Calculated properties

trigonal SnPt2SSe5 (P3m1, #156) by HSE06+D3(BJ) => computed widest gap near the Fermi level 0.542 eV, computed gap between filled and empty levels 0.542 eV
α-tungsten diphosphide, Ag_W center, 16.7% Ag doping by r2SCAN => density of states within about 0.4 eV of the Fermi level 0.331 states/eV per atom
Cs2Pd3S4 (Fmmm), (110) surface, 10.8 Å film by PBEsol (remark: doubtful: a missing or small moment may come from starting with too little spin, or none) => work function 4.03 eV
orthorhombic Rh2Sb (Pnma, #62), (100) surface, 5.7 Å slab by N12 => work function 4.24 eV
1T-palladium diselenide by HSE06+D3(BJ) => density of states within about 0.2 eV of the Fermi level 0.298 states/eV per atom, mean Fermi velocity 5.834 10⁵ m/s
monoclinic IrSiTe (P21/c, #14), (100) surface, 17.3 Å slab by r2SCAN => surface energy 0.82 J/m²
tetragonal Ti2Ga3 (P4/m, #83), (100) surface, 21.7 Å slab by r2SCAN+SOC => work function 4.11 eV
SrRuTeO6 (P312) by PBEsol => volume 14.1 Å³ per atom
RhSi3As2 (P1), Ru substituting for Rh (site 1 of 2), 1 in 6 by PET-OMat-S (machine-learned potential) => substitution energy 0.66 eV
monoclinic PtPd6Ag2 (C2/m, #12), (100) surface, 4.1 Å slab by r2SCAN => mean distance to the nearest neighbour 2.697 Å, distance between the film's outermost nuclei 2.807 Å, shortest distance between two atoms 2.602 Å
orthorhombic Ga4NPAs2 (Pmm2, #25), Sb_P center, 1 out of 4 by MACE-MPA-0 (machine-learned potential) => substitution energy 0.76 eV
monoclinic In5Ga2P4As3 (Cm, #8), neutral V_As center (next to 1 Ga and 3 In), 42 atoms per supercell, pure elements as reference by r2SCAN (remark: doubtful) => formation energy 2.76 eV
two-layer pseudowollastonite (calcium metasilicate) (C2/c, #15), Zn_Si center (site 2 of 2), 1 out of 6 by PBEsol => substitution energy 8.68 eV
tetragonal YPd5Te (P4/mmm, #123) by r2SCAN => density of states within about 0.4 eV of the Fermi level 0.348 states/eV per atom
dhcp aluminum (P63/mmc, #194), neutral V_Al center (site 2 of 2), supercell of 36 atoms by LDA (remark: doubtful) => density of states within about 0.4 eV of the Fermi level 0.378 states/eV per atom
tetragonal LaRhPdGa2 (I-4m2, #119), Zn_Ga center, 1 out of 10 by HSE06 => substitution energy 0.72 eV
Rb2NbO3F (I4mm), (100) surface, 6.0 Å film by LDA (remark: doubtful: it includes the strain energy of another functional's geometry) => surface energy 0.91 J/m²
In6PAs5 (R3), neutral O interstitial, 24-atom cell, from the pure elements by MACE-MPA-0 (machine-learned potential) => formation energy -1.56 eV
monoclinic Sr2ZnAl3 (Cm, #8), Ba_Sr center (site 2 of 2), 1 out of 8 by PBEsol => substitution energy 0.13 eV
ThAu2In, (110) slab, thickness ≈ 12 Å, Hg substituted for the outermost Au by PBEsol => computed band gap 0.00 eV
monoclinic FeCr2Se4 (C2/m, #12), (110) surface, 17.0 Å slab by r2SCAN (remark: doubtful: it includes the strain energy of another functional's geometry) => surface energy 0.63 J/m²
NaBiTi2O6 (P4mm) by r2SCAN+rVV10 => computed widest gap near the Fermi level 2.796 eV, computed gap between filled and empty levels 2.796 eV [lab value: Bi0.5Na0.5TiO3 (rhombohedral perovskite, R3c): band gap = 3.07 eV (powder, UV-vis absorption)]
hexagonal TaW3N4 (P-6m2, #187), (11-20) surface, 4.3 Å slab by PBEsol => work function 4.23 eV
tetragonal palladium(II) selenide (PdSe) (P42/m, #84), Zr_Pd center (site 2 of 3), 1 out of 16 by r2SCAN => density of states within about 0.4 eV of the Fermi level 0.246 states/eV per atom